We ran r2SCAN+rVV10 on orthorhombic Sn3PbSi2 (space group #44) (at the lattice parameters of Sn3GeSi2) (remark: doubtful: the gap is so narrow that the bands may be crossed or inverted) and found that its theoretical band gap is 0.04 eV.

When tetragonal Nb3Fe2Pd (space group #123) is calculated with MS2, the theoretical band gap is 0.00 eV.

When chalcopyrite ZnSnAs2 (space group #122) is calculated with DFT-HSE06, the theoretical band gap is 0.66 eV. Measurements on it find a band gap of 0.73 eV (chalcopyrite, 300 K).

We ran DFT-PBEsol on YLuGe2O7 (space group C2) (remark: doubtful: the cells may differ in a second way, such as a distortion that only some of them made, so their differences needn't come from the stated change) and found that its theoretical band gap is 3.81 eV.

When orthorhombic AlBNP (space group #26) is calculated with HSE12s, the theoretical band gap is 1.59 eV.

When hexagonal Zr2Sn (space group #194) is calculated with DFT-PBEsol, the theoretical band gap is 0.00 eV.

We ran DFT-r2SCAN on Cu3AsS4 (space group P-43m) (+0.8% biaxial strain in the (001) plane) and found that its theoretical band gap is 0.00 eV. In experiments on unstrained Cu3AsS4 (Pmn21), the band gap is 1.24 eV.

When rhombohedral TaNb2Au6 (space group #166) (at 2 GPa) is calculated with DFT-PBEsol, the theoretical band gap is 0.00 eV.

We ran AM05 on orthorhombic Ta2O5 (space group #59) and found that its theoretical band gap is 2.33 eV. As measured, Ta2O5 (phase not stated) has a band gap of 4.0 eV (n-type).

We ran DFT (LDA) on monoclinic BiNbO4 (space group #15) and found that its theoretical band gap is 2.38 eV. Experiment gives BiNbO4 (phase not stated) a band gap of 3.5 eV.

We ran M06-2X on rhombohedral KAlSbH (space group #160) ((0001) biaxial strain, ε = +2%) and found that its theoretical band gap is 4.09 eV.

We ran DFT-PBEsol on trigonal Mg2SeTe (space group #156) and found that its theoretical band gap is 1.70 eV.